Computed values

According to LDA, B20 RuGe (P213) (-3% biaxial strain in the (001) plane) has a calculated band gap of 0.00 eV. Experimentally, unstrained RuGe (B20 cubic, P213) has a band gap of 0.15 eV (ceramic, electrical resistivity). According to PBEsol, Hf4C3N (Cmmm) has a calculated band gap of 0.00 eV. At the PBE level, CuPt-ordered InP0.5As0.5 (R3m) (-1% uniaxial deformation along [0001]) shows a calculated band gap of 0.00 eV. At the r²SCAN+D3(BJ) level, GaAl2As3 (P3m1) shows a calculated band gap of 1.68 eV.